We ran r2SCAN on RbNi15N3 in Cmmm (remark: the magnetic order is undecided) and found that its maximum local magnetic moment is 0.84 μB, its μ_0M is 0.30 T, its abs((N_↑ − N_↓)/(N_↑ + N_↓)) at E_F is 66 % and its E(lowest non-FM order) − E(FM) is 0.0 meV per magnetic atom.
We ran r2SCAN on intermetallic MnFe6Co4Al in Pmm2, No. 25 and found that its maximum local magnetic moment is 3.37 μB, its μ_0M is 0.00 T, its abs((N_↑ − N_↓)/(N_↑ + N_↓)) at E_F is 0.00 % and its E(lowest non-FM order) − E(FM) is -11 meV per magnetic atom.
When InGdBa35Ge15O4 in Pm, No. 6 is calculated with r2SCAN, the maximum local magnetic moment is 7.20 μB, the μ_0M is 0.00 T and the E(lowest non-FM order) − E(FM) is -1 meV per magnetic atom.
When Sr12GeAs3N4 in Pm, No. 6 is calculated with r2SCAN (remark: the magnetic order is undecided), the maximum local magnetic moment is 0.17 μB, the μ_0M is 0.01 T, the abs((N_↑ − N_↓)/(N_↑ + N_↓)) at E_F is 41 % and the E(lowest non-FM order) − E(FM) is 4 meV per magnetic atom.
When Ta2Si2N5 in P63/mmc, No. 194 is calculated with r2SCAN (remark: the magnetic order is undecided), the maximum local magnetic moment is 0.10 μB, the μ_0M is 0.08 T and the abs((N_↑ − N_↓)/(N_↑ + N_↓)) at E_F is 72 %.
When Gd10Lu3Sc3O24 (gadolinium lutetium scandium oxide) in R3, No. 146 is calculated with r2SCAN (remark: the magnetic order is undecided), the maximum local magnetic moment is 6.85 μB, the μ_0M is 0.28 T and the E(lowest non-FM order) − E(FM) is -4 meV per magnetic atom.
When Fe6Ge2N in I4/mmm, No. 139 is calculated with r2SCAN, the maximum local magnetic moment is 2.57 μB, the μ_0M is 0.00 T, the abs((N_↑ − N_↓)/(N_↑ + N_↓)) at E_F is 0.00 % and the E(lowest non-FM order) − E(FM) is -67 meV per magnetic atom.
When ThMnAs2 (thorium manganese arsenide) in P-3m1, No. 164 is calculated with r2SCAN, the maximum local magnetic moment is 4.34 μB, the μ_0M is 0.00 T, the abs((N_↑ − N_↓)/(N_↑ + N_↓)) at E_F is 0.00 % and the E(lowest non-FM order) − E(FM) is -11 meV per magnetic atom.
We ran r2SCAN+rVV10 on intermetallic NbVPt4 in Pmmm, No. 47 and found that its maximum local magnetic moment is 1.20 μB, its μ_0M is 0.00 T, its abs((N_↑ − N_↓)/(N_↑ + N_↓)) at E_F is 0.00 % and its E(lowest non-FM order) − E(FM) is -77 meV per magnetic atom.
When Ni21Ga7B in R-3 is calculated with r2SCAN, the maximum local magnetic moment is 0.33 μB, the μ_0M is 0.15 T, the abs((N_↑ − N_↓)/(N_↑ + N_↓)) at E_F is 66 % and the E(lowest non-FM order) − E(FM) is 15 meV per magnetic atom.
When intermetallic La3NiBi in Pnma, No. 62 is calculated with r2SCAN (remark: the magnetic order is undecided), the maximum local magnetic moment is 0.08 μB, the μ_0M is 0.07 T and the abs((N_↑ − N_↓)/(N_↑ + N_↓)) at E_F is 13 %.
When Yb4Ir7As6 (ytterbium iridium arsenide) in Im-3m, No. 229 is calculated with r2SCAN (remark: the magnetic order is undecided), the maximum local magnetic moment is 0.35 μB, the μ_0M is 0.06 T, the abs((N_↑ − N_↓)/(N_↑ + N_↓)) at E_F is 72 % and the E(lowest non-FM order) − E(FM) is 4 meV per magnetic atom.
We ran r2SCAN+rVV10 on Ca3La2Co6 in R-3m and found that its maximum local magnetic moment is 1.69 μB, its μ_0M is 0.00 T, its abs((N_↑ − N_↓)/(N_↑ + N_↓)) at E_F is 0.00 % and its E(lowest non-FM order) − E(FM) is -53 meV per magnetic atom.
When Ho2Mn2O7 (holmium manganese oxide) in P21, No. 4 is calculated with r2SCAN+U (remark: 4f moments left out; the magnetic order is undecided), the maximum local magnetic moment is 2.57 μB, the μ_0M is 0.58 T and the E(lowest non-FM order) − E(FM) is 0.0 meV per magnetic atom. Experimentally, Ho2Mn2O7 (Fd-3m) has a saturation moment per atom of 1.127 μB (powder, SQUID saturation magnetisation at 5 K).
When PuB2O6 in C2/c is calculated with r2SCAN+rVV10 (remark: the magnetic order is undecided), the maximum local magnetic moment is 1.64 μB and the μ_0M is 0.21 T.
We ran r2SCAN on ordered ZrVGe0.75Si0.25 in Pm, No. 6 and found that its maximum local magnetic moment is 1.11 μB, its μ_0M is 0.00 T, its abs((N_↑ − N_↓)/(N_↑ + N_↓)) at E_F is 0.00 % and its E(lowest non-FM order) − E(FM) is -23 meV per magnetic atom.
When Y16Si11Te in P-4, No. 81 is calculated with r2SCAN (remark: the magnetic order is undecided), the maximum local magnetic moment is 0.04 μB, the μ_0M is 0.02 T and the abs((N_↑ − N_↓)/(N_↑ + N_↓)) at E_F is 20 %.
When Fe6Au2Si (iron gold silicide) in I4/mmm, No. 139 is calculated with r2SCAN, the maximum local magnetic moment is 3.14 μB, the μ_0M is 0.00 T, the abs((N_↑ − N_↓)/(N_↑ + N_↓)) at E_F is 0.00 % and the E(lowest non-FM order) − E(FM) is -8 meV per magnetic atom.
We ran r2SCAN on tetragonal dimanganese boride and found that its maximum local magnetic moment is 2.62 μB, its μ_0M is 0.00 T, its abs((N_↑ − N_↓)/(N_↑ + N_↓)) at E_F is 0.00 % and its E(lowest non-FM order) − E(FM) is -279 meV per magnetic atom.
When Cu2Zr7O16 in Fddd is calculated with r2SCAN, the maximum local magnetic moment is 0.63 μB, the μ_0M is 0.00 T and the E(lowest non-FM order) − E(FM) is -2 meV per magnetic atom.
When CuNbO4 (copper niobium oxide) in P2/c, No. 13 is calculated with r2SCAN, the maximum local magnetic moment is 1.02 μB, the μ_0M is 0.00 T and the E(lowest non-FM order) − E(FM) is -33 meV per magnetic atom.
When Cr2NiSi2O8 in P21/c, No. 14 is calculated with r2SCAN+U, the maximum local magnetic moment is 2.42 μB, the μ_0M is 0.00 T and the E(lowest non-FM order) − E(FM) is -21 meV per magnetic atom.
When Ti4Nb2S9 (titanium niobium sulfide) in P-3m1, No. 164 is calculated with r2SCAN+rVV10 (remark: the magnetic order is undecided), the maximum local magnetic moment is 0.47 μB, the μ_0M is 0.04 T, the abs((N_↑ − N_↓)/(N_↑ + N_↓)) at E_F is 43 % and the E(lowest non-FM order) − E(FM) is -1 meV per magnetic atom.
We ran r2SCANh on CuCd2ZnS4 (copper cadmium zinc sulfide) in I-42m, No. 121 (remark: the magnetic order is undecided) and found that its maximum local magnetic moment is 0.49 μB and its μ_0M is 0.00 T.